First-principles data

According to HSE06, Sr2CdAgIn2 (Cm, No. 8) has a calculated E_gap of 0.00 eV.
At the rev-vdW-DF2 level, FePd2Cu (P4/mmm) (+1.5% uniaxial strain along [001], other dimensions held) shows a calculated E_gap of 0.00 eV.
At the GW (G₀W₀@HSE06) level, NBrCl (P-1, No. 2) (+0.8% biaxial strain in the (100) plane) shows a calculated E_gap of 5.04 eV.
At the rSCAN level, AlBAsSb (Pmm2) (+4.5% uniaxial strain along [001], other dimensions held) shows a calculated E_gap of 0.00 eV.
At the HSE06 level, SrAlGaPo4 (I222, No. 23) shows a calculated E_gap of 0.79 eV.
At the HSE06+D3 level, TiBr2 (R3m, No. 160) (on the lattice of TiCl2) shows a calculated E_gap of 0.94 eV.
At the LDA level, S (Cmme, No. 67) shows a calculated E_gap of 0.84 eV. In the lab, S (native sulfur, Fddd) shows a band gap of 2.6 eV (approximate).
At the HSE06 level, Na2NiO2 (R-3m, No. 166) shows a calculated E_gap of 0.00 eV.
At the mTASK level, Hf2As3S (P4mm, No. 99) shows a calculated E_gap of 0.00 eV.
According to SCAN, GaAlO3 (R-3, No. 148) has a calculated E_gap of 4.83 eV. Experiment gives GaAlO3 (alloy, R-3c) a band gap of 6.45 eV (film, XPS energy-loss onset).
At the HSE06 level, MgB2SiO6 (R-3, No. 148) shows a calculated E_gap of 7.86 eV.
At the r2SCAN level, Sr2RuN2 (I4/mmm, No. 139) (on the lattice of Ba2RuN2) (remark: doubtful) shows a calculated E_gap of 0.00 eV.
According to evGW0@r²SCAN, palmierite-type Ba3Nb2O8 (R-3m, No. 166) has a calculated E_gap of 6.28 eV.
According to PBEsol, Mg2CdZn2Se5 (R3m) (on the lattice of Mg2CdZn2S5) has a calculated E_gap of 1.59 eV.
At the r2SCAN level, HgZn3S3Te (R3m) (-0.8% uniaxial strain along [1-100]) (remark: doubtful: the gap is so narrow that the bands may be crossed or inverted) shows a calculated E_gap of 0.08 eV.
At the LDA level, NaCl-type BaO shows a calculated E_gap of 1.87 eV. As measured, it has a band gap of 4.0 eV (rocksalt).
At the HSE06 level, Al2PAsO8 (Cmmm, No. 65) (+2.4% shear strain between [001] and [100]) shows a calculated E_gap of 4.13 eV.
According to r²SCAN+SOC, MgHf4InN2 (P-6m2, No. 187) (on the lattice of MgTi4InN2) has a calculated E_gap of 0.00 eV.
At the HSE06 level, Zr3C2 (P-3m1, No. 164) (-1.5% biaxial strain in the (11-20) plane) shows a calculated E_gap of 0.00 eV.
According to HSE06, LaIr (P63/mmc, No. 194) has a calculated E_gap of 0.00 eV.
At the HSE06 level, Cu2MgIn2Se5 (Cm, No. 8) shows a calculated E_gap of 0.90 eV.
At the HSE06 level, MgGeZn2O4 (Pmm2) shows a calculated E_gap of 2.64 eV.
According to GW (G₀W₀@r²SCAN), Sc2GaAlN4 (P2/m, No. 10) (-1% uniaxial strain along [100]) has a calculated E_gap of 2.30 eV.
According to HSE06, B5N3PAs (Imm2, No. 44) (+4.5% biaxial strain in the (100) plane, other dimensions held) has a calculated E_gap of 1.08 eV.
According to HSE06, CoInSb (F-43m, No. 216) has a calculated E_gap of 0.00 eV.
At the HSE06 level, MoAgNi2 (I-4m2, No. 119) shows a calculated E_gap of 0.00 eV.
According to HSE06, Cs4Cu4Te3Se (Cm, No. 8) has a calculated E_gap of 2.56 eV.
According to HSE06, CsRbTl2Hg2S4 (P2, No. 3) (+1% biaxial strain in the (001) plane) has a calculated E_gap of 2.25 eV.
At the OFR2 level, ScWF6 (Fm-3m, No. 225) shows a calculated E_gap of 0.00 eV.
According to r2SCAN, B1 InAs (-1% biaxial strain in the (001) plane) has a calculated E_gap of 0.00 eV. Experiment gives unstrained InAs (zincblende, F-43m) a band gap of 0.36 eV (300 K, direct).
At the HSE06 level, ScPtAg2 (P4/mmm) (at 10 GPa) shows a calculated E_gap of 0.00 eV.
According to WC, Li2SnO3 (Cmmm, No. 65) has a calculated E_gap of 2.41 eV.